{"compound": "Sc2Ir2GaAl3", "space_group": "Cm, No. 8", "method": "r²SCAN", "free-carrier plasma energy without interband screening [eV]": 4.31, "minimum unscreened ħω_p over polarizations [eV]": 3.93, "energy of the lowest plasmon mode [eV]": 17.58, "Q_LSP (−ε′/ε″) at 633 nm": 0.15, "solar absorptance αs (opaque) [%]": 42, "fraction of daylight transmitted by a 10-nm-thick film [%]": 29}
{"compound": "PuGa6", "space_group": "P4/nbm, No. 125", "expt.": "formation enthalpy -238.1 kJ/mol (solution calorimetry)", "method": "r²SCAN", "heat of formation [eV per atom]": -0.3}
{"compound": "RbSc3O5", "space_group": "Pnma, No. 62", "method": "r²SCAN", "energy separation ΔE to the next valence band [eV]": 0.00}
{"compound": "HfTiMoAl", "space_group": "F-43m, No. 216", "method": "r²SCAN", "plasma frequency [eV]": 3.53, "rms electron group velocity at EF [×10⁵ m/s]": 3.43, "figure of merit ρ0λ [×10⁻¹⁶ Ω m²]": 14.5}
{"compound": "pyrochlore Tm2Ti2O7", "method": "r²SCAN", "average volume of thulium atoms by Bader partitioning [Å3]": 12.0, "average volume of titanium atoms by Bader partitioning [Å3]": 6.7, "average volume of oxygen atoms by Bader partitioning [Å3]": 12.5}
{"compound": "TlAc2US6", "space_group": "R3", "method": "r²SCAN+rVV10", "me* (DOS) [m_e]": 8.0, "conduction-band effective DOS at 300 K [cm⁻³]": 5.7e+20, "energy offset of the next same-spin conduction band [eV]": 0.00, "mh* [m_e]": 1.7, "hole density-of-states effective mass [m_e]": 1.8, "VB effective density of states at 300 K [cm⁻³]": 5.9e+19}
{"compound": "Na2Pb2(CO3)3", "space_group": "Amm2, No. 38", "method": "r²SCAN shifted to the HSE06 gap + SOC", "na(589 nm)": 1.88, "refractive index along the b axis at 589 nm": 1.85, "c-axis refractive index at 589 nm": 1.76}
{"compound": "BaCaSi", "space_group": "P4/nmm, No. 129", "method": "r²SCAN shifted to the HSE06 gap", "zero-frequency electronic refractive index": 3.74, "electronic dielectric constant": 14.0, "RI at 589 nm": 4.52, "optical anisotropy Δn in the long-wavelength limit": 0.048, "optical birefringence at 589 nm": 1.054, "optical absorption edge at 1 μm⁻¹ (direct transitions only) [eV]": 0.47}
{"compound": "TaCoRhCu", "space_group": "Pmmm, No. 47", "method": "r²SCAN", "D(EF) with spin-orbit interaction [per eV per atom]": 0.16, "cohesive energy Ec including the spin-orbit interaction [eV per atom]": 5.55}
{"compound": "Y4ZnS3", "space_group": "I4/mmm, No. 139", "method": "r²SCAN", "bulk modulus B0 [GPa]": 84}
{"compound": "LaZr2Pt2", "space_group": "I4/mmm, No. 139", "method": "r²SCAN", "small-sphere absorption in water over the 400–700 nm range [μm²/μm³]": 19, "small-sphere absorption in water over the 700–1350 nm range [μm²/μm³]": 6.2}
{"compound": "(NH4)2SO3·H2O", "space_group": "P21/c, No. 14", "method": "r²SCAN+rVV10", "computed band-gap energy [eV]": 5.2}
{"compound": "Ta5V", "space_group": "Cmcm, No. 63", "method": "r²SCAN", "imaginary dielectric function ε2 (interband only) at 0.5 eV": 64, "imaginary dielectric function ε2 (interband only) at 0.75 eV": 50, "imaginary dielectric function ε2 (interband only) at 1 eV": 45, "imaginary dielectric function ε2 (interband only) at 1.25 eV": 41, "imaginary dielectric function ε2 (interband only) at 1.5 eV": 40, "imaginary dielectric function ε2 (interband only) at 2 eV": 34}
{"compound": "NaCuHg2F8", "space_group": "Cmmm, No. 65", "method": "r²SCAN", "maximum spin moment within an atomic sphere [μ_B]": 1.17}
{"compound": "Rh3IrGa4", "space_group": "P4/mmm, No. 123", "method": "r²SCAN", "L*": 74, "a* coordinate in CIELAB color space": -2, "b* coordinate in CIELAB colour space": -1, "C* (CIELAB color)": 2}
{"compound": "MnAl2Te4", "space_group": "Fd-3m, No. 227", "method": "r²SCAN+rVV10", "average spin moment per Mn atom including induced moments [μ_B]": 5}
{"compound": "Li3Ce2AgS6", "space_group": "C2/m", "method": "r²SCAN", "Vzz(Ag) [×10²¹ V/m²]": 2.38, "asymmetry parameter η of the Ag EFG tensor": 0.17}
{"compound": "Ca3Rh2", "space_group": "R-3, No. 148", "method": "r²SCAN", "free-carrier plasma energy without interband screening [eV]": 2.03, "minimum unscreened ħω_p over polarizations [eV]": 1.91, "energy of the lowest plasmon mode [eV]": 9.84, "Q_LSP (−ε′/ε″) at 633 nm": 0.08, "solar absorptance αs (opaque) [%]": 46, "fraction of daylight transmitted by a 10-nm-thick film [%]": 33}
{"compound": "Zr5InBi3", "space_group": "P63/mcm, No. 193", "method": "r²SCAN", "heat of formation [eV per atom]": -0.5}
{"compound": "Bi17W3O34", "space_group": "P1", "method": "r²SCAN+U", "electron mass 20° off the [101] direction [m_e]": 2.1, "electron mass 10° off the [011] direction [m_e]": 4.2, "electron mass 19° off the [110] direction [m_e]": 8.0}
{"compound": "Tl2SnF4", "space_group": "P21/m", "method": "r²SCAN shifted to the HSE06 gap", "zero-frequency electronic refractive index": 1.97, "electronic dielectric constant": 3.89, "RI at 589 nm": 2.07, "optical anisotropy Δn in the long-wavelength limit": 0.086, "optical birefringence at 589 nm": 0.156, "reciprocal dispersive power": 12}
{"compound": "marcasite-type NiSe2", "space_group": "Pnnm, No. 58", "method": "r²SCAN shifted to the HSE06 gap", "na(589 nm)": 5.20, "refractive index along the b axis at 589 nm": 4.65, "c-axis refractive index at 589 nm": 4.68}
{"compound": "Nb14RhGa", "space_group": "Cmmm, No. 65", "method": "r²SCAN", "Nb 4d partial density of states at the Fermi level per eV per Nb atom": 0.79, "Rh 4d partial density of states at the Fermi level per eV per Rh atom": 0.52, "Ga 4s partial density of states at the Fermi level per eV per Ga atom": 0.058, "Ga 4p partial density of states at the Fermi level per eV per Ga atom": 0.37}
{"compound": "TiNi10B3", "space_group": "Fm-3m, No. 225", "method": "r²SCAN", "reflectivity for light of wavelength 450 nm [%]": 53, "reflectivity for light of wavelength 550 nm [%]": 58, "reflectivity for light of wavelength 633 nm [%]": 63, "reflectivity for light of wavelength 650 nm [%]": 63}
{"compound": "Ti6Pd5Pt", "space_group": "Cmmm", "method": "r²SCAN", "ρλ along the worst axis [×10⁻¹⁶ Ω m²]": 10.7}
{"compound": "Mg3Ag4Zn2In2", "space_group": "P-3m1, No. 164", "method": "r²SCAN", "Ag 4d partial density of states at the Fermi level per eV per Ag atom": 0.030, "Zn 3d partial density of states at the Fermi level per eV per Zn atom": 0.003, "In 5s partial density of states at the Fermi level per eV per In atom": 0.066, "In 5p partial density of states at the Fermi level per eV per In atom": 0.36}
{"compound": "SrAg2InAl", "space_group": "Imm2, No. 44", "method": "r²SCAN", "small-sphere absorption in water over the 400–700 nm range [μm²/μm³]": 25, "small-sphere absorption in water over the 700–1350 nm range [μm²/μm³]": 4.6}
{"compound": "Sr3IrIn", "space_group": "Pmmn, No. 59", "method": "r²SCAN", "atomic volume [Å³/atom]": 36}
{"compound": "Ta3NbMo4", "space_group": "P4/mmm, No. 123", "method": "r²SCAN", "stiffness matrix element C11 [GPa]": 338, "stiffness matrix element C12 [GPa]": 214, "stiffness matrix element C13 [GPa]": 160, "stiffness matrix element C33 [GPa]": 394, "stiffness matrix element C44 [GPa]": 60.8, "stiffness matrix element C66 [GPa]": 118}
{"compound": "InHfF5", "space_group": "Immm", "method": "r²SCAN+rVV10", "heat of formation [eV per atom]": -3.3}
{"compound": "LaNi2GeP", "space_group": "P4/nmm, No. 129", "method": "r²SCAN", "Vzz(La) [×10²¹ V/m²]": 4.92, "asymmetry parameter η of the La EFG tensor": 0.00, "magnitude of e²qQ/h at the La site [MHz]": 24.5, "highest NQR transition frequency for La [MHz]": 5.25, "Vzz(Ge) [×10²¹ V/m²]": -11.8, "asymmetry parameter η of the Ge EFG tensor": 0.00}
{"compound": "Na2HgSnSe4", "space_group": "I-4", "method": "r²SCAN + SOC", "spin-orbit-induced spin splitting in the valence band [meV]": 6, "α (VB spin splitting) [eV Å]": 0.16, "SOC-induced conduction-band spin splitting [meV]": 0.00}